DFT results

When Hf3Zr3PtPd (space group R3) is calculated with PBEsol, the density of electronic states g(E) within roughly 0.2 eV on either side of the Fermi level is 1.148 states/eV per atom, the shear modulus (VRH average) is 33.76 GPa, the isotropic Young's modulus in the Voigt–Reuss–Hill (VRH) scheme is 93.74 GPa, the elastic modulus C11 is 182.5 GPa, the elastic modulus C12 is 111.2 GPa and the elastic modulus C13 is 126.4 GPa.
When Rb2NaFeH6 (space group P-3m1) is calculated with PBEsol (remark: doubtful), the largest local magnetic moment (spin contribution) is 1.101 μ_B.
When ZnAc2O4 (space group I4/mmm) (+1% biaxial strain in the (001) plane, other dimensions held) is calculated with MACE-MPA-0+D3(BJ) (machine-learned potential), the half-trace of the in-plane stress tensor (compression negative) is 3.102 GPa.
We ran PET-MAD-S 1.6 (machine-learned potential) on CaMoS4 (space group I4_1/a) (remark: without LO-TO splitting) and found that its highest Γ-point phonon frequency is 484 cm⁻¹.
We ran PBEsol on Cs4NiPtSe4 (space group Cm) and found that its formation enthalpy is -0.82 eV per atom.
We ran r2SCAN on Y3Rh2ZnAu2 (space group Ama2) (strained +3% in shear between [100] and [001]) and found that its density of electronic states g(E) within roughly 0.4 eV on either side of the Fermi level is 0.559 states/eV per atom, its ΔE vs. the undeformed cell is 2.495 meV per atom and its shear stress τ is 1.283 GPa.
We ran r2SCAN+D3(BJ) on C4Te6 (space group P2_1/c) (at a pressure of 2 GPa) and found that its lowest zone-centre optic mode frequency (negative when imaginary) is 34.26 cm⁻¹.
We ran r2SCAN on BaCu4P2 (space group R-3m) (-3% biaxial strain in the (0001) plane, other dimensions held) and found that its mean nearest-neighbour distance is 2.438 Å, its shortest P–neighbor distance in the first coordination shell is 2.292 Å and its longest center-to-vertex distance in the P coordination polyhedron is 2.606 Å.
When CsMgIrCl6 (space group P312) is calculated with SevenNet-l3i5+D3(BJ) (machine-learned potential), the shear modulus (VRH average) is 7.36 GPa, the isotropic Young's modulus in the Voigt–Reuss–Hill (VRH) scheme is 20.02 GPa, the elastic modulus C11 is 42.64 GPa, the elastic modulus C12 is 18.72 GPa, the elastic modulus C13 is 16.30 GPa and the elastic modulus C33 is 30.68 GPa.
We ran PET-OMat-S (machine-learned potential) on LiNbFeSn (space group F-43m) (-0.5% equibiaxial strain in (001)) and found that its volume is 14.5 Å³ per atom.
We ran LDA on MnFe3Co3Pt (space group P4mm) (remark: not the ground state; doubtful) and found that its lowest zone-centre optic mode frequency (negative when imaginary) is 138.1 cm⁻¹.
We ran LDA on Ba3Au2Hg2Sb4 (space group P-3m1) (remark: doubtful: it includes the strain energy of another functional's geometry) and found that its formation enthalpy is -0.71 eV per atom.
When CrCu2ZnN (space group P4/mmm) (-3% biaxial strain in the (001) plane) is calculated with PBEsol, the volume is 10.8 Å³ per atom.
We ran HSE06 on MgBi2O4 (space group C2/m) (at a pressure of 3 GPa) and found that its theoretical energy gap is 2.77 eV.
We ran PBEsol on RbCu4Bi3 (space group P4/mmm) and found that its theoretical energy gap is 0.00 eV.
When Co3Ni3Cu2 (space group Pmn2_1) (strained +2.25% in shear between [010] and [100]) is calculated with PBEsol, the mean nearest-neighbour distance is 2.424 Å, the shortest Ni–neighbor distance in the first coordination shell is 2.414 Å and the longest center-to-vertex distance in the Ni coordination polyhedron is 2.508 Å.
When InSbSe2 (space group R3m) (keeping the InSbS2 lattice) is calculated with r2SCAN+rVV10, the mean nearest-neighbour distance is 2.874 Å and the mean first-shell distance ⟨R⟩ for the Se site is 2.894 Å.
When Mn5Ni (space group P-62m) is calculated with r2SCAN, the density of electronic states g(E) within roughly 0.2 eV on either side of the Fermi level is 1.256 states/eV per atom.
When PbSi6CGe6 (space group Cm) is calculated with PET-OMAD-S (machine-learned potential), the volume is 20.2 Å³ per atom.
When ordered In0.5Ga0.5Se (space group P4_2/m) is calculated with TASK, the theoretical lowest direct bandgap is 2.744 eV.
When BaLa2Nb2O9 (space group I4/mmm) (under uniaxial strain of -1% in the [100] direction) is calculated with r2SCAN, the direction-averaged hole mass m_h (harmonic mean) is 1.713 m₀, the ΔE vs. the undeformed cell is 1.249 meV per atom and the uniaxial stress (+ tensile, − compressive) is -2.707 GPa.
We ran PET-OMat-S (machine-learned potential) on HfZrW4Mo2C6 (space group Pm) and found that its lowest zone-centre optic mode frequency (negative when imaginary) is 54.92 cm⁻¹.
We ran HISS on MgCrSi4O10 (space group P4/ncc) (remark: doubtful: the cell is unstable against strain in DFT) and found that its elastic modulus C11 is 238.7 GPa, its elastic modulus C12 is 99.67 GPa, its elastic modulus C13 is 61.86 GPa, its elastic modulus C33 is 182.8 GPa and its elastic modulus C44 is -1.64 GPa.
In the lab, C16H11ClO (P1) shows a volume of 10.22 Å³/atom (100 K, diffraction). When C16H11ClO (space group P1) is calculated with r2SCAN+rVV10+SOC, the volume is 9.8 Å³ per atom.
When Hf3Pd4Si4 (space group Immm) is calculated with PBEsol, the shear modulus (VRH average) is 93.24 GPa, the isotropic Young's modulus in the Voigt–Reuss–Hill (VRH) scheme is 239.5 GPa, the isotropic Poisson ratio (VRH) is 0.284, the polycrystalline longitudinal sound velocity is 5.460 km s⁻¹, the aggregate shear-wave velocity V_S is 2.999 km s⁻¹ and the θ_D from elastic constants is 398.1 K.
We ran revPBE0 on C4H12Br4FeAs (space group F-43m) and found that its largest local magnetic moment (spin contribution) is 3.959 μ_B.
We ran HSE06 on MgIn2SiN4 (space group I-42m) (+2.4% equibiaxial strain in (001)) and found that its (001) out-of-plane strain is -3.269 %.
When Co6PdPt3Ni4 (space group P1) is calculated with PET-OMat-S (machine-learned potential), the shear modulus (VRH average) is 86.45 GPa, the isotropic Young's modulus in the Voigt–Reuss–Hill (VRH) scheme is 220.9 GPa, the isotropic Poisson ratio (VRH) is 0.278, the polycrystalline longitudinal sound velocity is 4.770 km s⁻¹, the aggregate shear-wave velocity V_S is 2.646 km s⁻¹ and the θ_D from elastic constants is 380.2 K.
When CaSn2S3 (space group P-3m1) is calculated with BEEF-vdW, the absorption edge at α = 10 μm⁻¹ is 2.003 eV, the reflectivity at 589 nm is 39.34 %, the optical constant n at 589 nm is 4.284, the extinction coefficient at 589 nm is 0.573, the optical constant n at 193 nm is 1.077 and the extinction coefficient at 193 nm is 1.891.
We ran PBEsol on CuNiSn (space group P-62m) and found that its volume is 14.5 Å³ per atom.
We ran PBEsol on CoPtF6 (space group P-31c) (remark: doubtful: the gap is so narrow that the bands may be inverted) and found that its direction-averaged hole mass m_h (harmonic mean) is 2.929 m₀.
When Ta2NbRe4 (space group C2/m) is calculated with PBEsol, the bulk modulus K is 304 GPa.